PET-OMat-S (machine-learned potential) run on Zr4CoGa3 [Pmm2] finished: bulk modulus = 117 GPa
PBE+U run on ordered Cs0.5Rb0.5VF4 [P4/nmm, No. 129] finished: formation energy = -3.22 eV/atom
vdW-DF3-opt1 run on Hf3TiBi2As2 [P-3m1], P-3m1 order with 50% unlike pairs finished: density of states within about 0.4 eV of the Fermi level = 0.383 states/eV per atom
DFT (PBEsol) run on LaGdNi4Ga2 [P-6m2], at 4 GPa finished: net magnetic moment = 0.88 μB/atom
DFT-LDA run on BaMnSb [P4/nmm, No. 129] (remark: not the ground state) finished: volume = 26.9 Å³/atom
r2SCANh run on CdPb4SeTe4 [Imm2, No. 44] finished: theoretical band gap = 1.50 eV
r2SCAN meta-GGA run on Hf2RuTi [P4/mmm, No. 123] finished: volume = 18.3 Å³/atom
DFT (PBEsol) run on EuIn2 [Imma, No. 74] finished: spin polarisation near the Fermi level = 82.26 %, shear modulus (Hill average) = 25.30 GPa, Young's modulus (Hill average) = 63.79 GPa, highest zone-centre vibration of the computed cell = 160.9 cm⁻¹, largest spin moment on one atom = 6.929 μB, Poisson's ratio (Hill average) = 0.260
r2SCAN meta-GGA run on MgO5V2 [Cmcm, No. 63], ε = +2.4% along [001], all other strain components zero (remark: doubtful) finished: mean electron effective mass = 2.67 m_e
DFT (PBEsol) run on arsenic pentoxide [C2/c, No. 15] finished: theoretical band gap = 2.09 eV
DFT (PBEsol) run on FeIO6Rb [P312, No. 149] finished: largest spin moment on one atom = 1.728 μB
DFT (PBEsol) run on zinc germanium phosphide [Pmn21, No. 31] finished: volume = 19.9 Å³/atom; vs observed: ZnGeP2 (I-42d): volume 20.05 Å³/atom (diffraction)
DFT-LDA run on hafnium disilicide [P6222, No. 180], fixed TiSi2 cell finished: theoretical band gap = 0.00 eV; vs observed: unstrained HfSi2 (Cmcm): band gap 0 eV (metallic, no gap)
r2SCAN meta-GGA run on MgOSc2Ti [P4/mmm, No. 123] finished: volume = 16.8 Å³/atom
r2SCAN meta-GGA run on Ga3Mn5 [I4/mcm, No. 140] finished: density = 6.748 g/cm³, mean distance to the nearest neighbour = 2.534 Å, lattice constant a = 6.795 Å, lattice constant c = 10.32 Å, mean distance from the Ga site to its first shell of neighbours = 2.691 Å
MACE-MPA-0 (machine-learned potential) run on Fe3Pb2 [R-3m] (remark: without LO-TO splitting) finished: highest zone-center phonon frequency = 208 cm-1